r²SCAN gives Li2TaNbO6 (Imm2) a D_calc of 5.145 g/cc, an avg. NN distance rNN of 1.890 angstrom, a lattice parameter a of 5.516 angstrom, a b of 7.739 angstrom, a lattice parameter c of 5.802 angstrom and a ⟨d⟩ from the Li site to its 12 NNs of 2.744 angstrom.

rVV10 gives Hf3SSe5 (P3m1) a D_calc of 7.033 g/cc, an avg. NN distance rNN of 2.675 angstrom, a lattice parameter a of 3.773 angstrom, a lattice parameter c of 18.43 angstrom and a ⟨d⟩ from the Hf site to its 6 NNs of 2.683 angstrom.

r²SCAN gives Al6N2P3As (P3m1) a D_calc of 2.867 g/cc, an avg. NN distance rNN of 2.152 angstrom, a lattice parameter a of 3.641 angstrom, a lattice parameter c of 18.05 angstrom and a mean radius of the first coordination shell around the aluminum site of 2.237 angstrom.

r²SCAN predicts that Sc2Au3In2 (R-3m) has a D_calc of 10.18 g/cc, an avg. NN distance rNN of 2.847 angstrom, a lattice parameter a of 4.660 angstrom, a lattice parameter c of 23.69 angstrom and a mean radius of the first coordination shell around the gold site of 3.039 angstrom.

r²SCAN predicts that Ca2PdPt (Fm-3m) has a D_calc of 7.539 g/cc, an avg. NN distance rNN of 3.011 angstrom, a lattice parameter a of 6.954 angstrom and a ⟨d⟩ from the Pt site to its 8 NNs of 3.011 angstrom.

r²SCAN gives AgK2Rb2F5 (C2/m) a D_calc of 3.927 g/cc, an avg. NN distance rNN of 2.592 angstrom, a lattice parameter a of 12.44 angstrom, a b of 3.824 angstrom, a lattice parameter c of 9.210 angstrom and a lattice parameter β (conventional cell) of 119.2 deg.

r²SCAN predicts that Mg3HgZn4S8 (P3m1) has a D_calc of 3.821 g/cc, an avg. NN distance rNN of 2.375 angstrom, a lattice parameter a of 3.925 angstrom, a lattice parameter c of 25.78 angstrom and a ⟨d⟩ from the S site to its 4 NNs of 2.410 angstrom.

r2SCAN+rVV10 gives W2Nb2S4Te3Se (Pm) a D_calc of 7.203 g/cc, an avg. NN distance rNN of 2.531 angstrom, a lattice parameter a of 5.901 angstrom, a b of 3.408 angstrom, a lattice parameter c of 13.26 angstrom and a lattice parameter β (conventional cell) of 98.57 deg.

r²SCAN predicts that As2GaN3 (P3m1) has a D_calc of 4.393 g/cc, an avg. NN distance rNN of 1.925 angstrom, a lattice parameter a of 3.073 angstrom and a ⟨d⟩ from the As site to its 4 NNs of 2.265 angstrom.

r²SCAN predicts that LaSi2NbO8 (I-4m2) has a D_calc of 4.854 g/cc, an avg. NN distance rNN of 1.740 angstrom, a lattice parameter a of 6.889 angstrom, a lattice parameter c of 5.997 angstrom and a ⟨d⟩ from the La site to its 8 NNs of 2.394 angstrom.

GGA-PBEsol gives Sr2Au2Zn3Si3 (C2) a D_calc of 7.252 g/cc, an avg. NN distance rNN of 2.660 angstrom, a lattice parameter a of 6.060 angstrom, a b of 10.64 angstrom, a lattice parameter c of 6.035 angstrom and a lattice parameter β (conventional cell) of 90.21 deg.

GGA-PBEsol predicts that AgPF6 (Fm-3m) has a D_calc of 3.144 g/cc, an avg. NN distance rNN of 1.729 angstrom, a lattice parameter a of 8.114 angstrom and a ⟨d⟩ from the Ag site to its 6 NNs of 2.428 angstrom.

r²SCAN gives Sr2Ni2In5Sn (C2) a D_calc of 6.715 g/cc, an avg. NN distance rNN of 2.716 angstrom, a lattice parameter a of 6.603 angstrom, a b of 11.18 angstrom, a lattice parameter c of 6.605 angstrom and a lattice parameter β (conventional cell) of 90.33 deg.

r²SCAN predicts that HfTa2VC3 (R3m) has a D_calc of 12.29 g/cc, an avg. NN distance rNN of 2.170 angstrom, a lattice parameter a of 3.129 angstrom, a lattice parameter c of 30.00 angstrom and a ⟨d⟩ from the Hf site to its 3 NNs of 2.206 angstrom.

r²SCAN gives FeSi-type rhenium monosilicide a D_calc of 13.12 g/cc, an avg. NN distance rNN of 2.393 angstrom, a lattice parameter a of 4.769 angstrom and a ⟨d⟩ from the Re site to its 13 NNs of 2.728 angstrom. In the lab, it shows a density of 13.04 g/cm³ (X-ray) and a = 4.775 Å (powder).

r²SCAN gives In2Bi (P63/mmc) a D_calc of 8.391 g/cc and an avg. NN distance rNN of 3.222 angstrom.

r²SCAN gives La3P2Se (Immm) a D_calc of 5.500 g/cc, an avg. NN distance rNN of 2.995 angstrom, a lattice parameter a of 4.288 angstrom, a b of 6.076 angstrom, a lattice parameter c of 12.92 angstrom and a ⟨d⟩ from the Se site to its 6 NNs of 3.091 angstrom.

r²SCAN predicts that GeHfN2O (Cm) has a D_calc of 5.613 g/cc, an avg. NN distance rNN of 1.831 angstrom, a lattice parameter a of 11.36 angstrom, a b of 3.220 angstrom, a lattice parameter c of 5.397 angstrom and a lattice parameter β (conventional cell) of 117.8 deg.

r²SCAN gives Li6NO5I (F-43m) a D_calc of 3.100 g/cc, an avg. NN distance rNN of 1.771 angstrom, a lattice parameter a of 8.255 angstrom and a ⟨d⟩ from the N site to its 4 NNs of 1.388 angstrom.

r²SCAN gives NaMgAs (P-6m2) a D_calc of 2.623 g/cc, an avg. NN distance rNN of 2.833 angstrom, a lattice parameter a of 4.384 angstrom, a lattice parameter c of 4.649 angstrom and a ⟨d⟩ from the Mg site to its 3 NNs of 2.531 angstrom.

r²SCAN predicts that NiAgIn (Imma) has a D_calc of 8.480 g/cc, an avg. NN distance rNN of 2.626 angstrom, a lattice parameter a of 5.574 angstrom, a b of 6.498 angstrom, a lattice parameter c of 6.085 angstrom and a ⟨d⟩ from the Ag site to its 10 NNs of 2.866 angstrom.

GGA-PBEsol gives MnZn12 (Im-3) a D_calc of 7.494 g/cc, an avg. NN distance rNN of 2.585 angstrom, a lattice parameter a of 7.192 angstrom and a ⟨d⟩ from the Zn site to its 11 NNs of 2.686 angstrom.

r²SCAN predicts that Sc4As3Te (Cmmm) has a D_calc of 5.099 g/cc, an avg. NN distance rNN of 2.735 angstrom, a lattice parameter a of 7.910 angstrom, a b of 11.14 angstrom, a lattice parameter c of 3.932 angstrom and a ⟨d⟩ from the Te site to its 6 NNs of 2.897 angstrom.

r2SCAN+D3(BJ) gives BiRhI6 (C2) a D_calc of 5.741 g/cc, an avg. NN distance rNN of 2.743 angstrom, a lattice parameter a of 7.308 angstrom, a b of 12.66 angstrom, a lattice parameter c of 7.116 angstrom and a lattice parameter β (conventional cell) of 109.4 deg.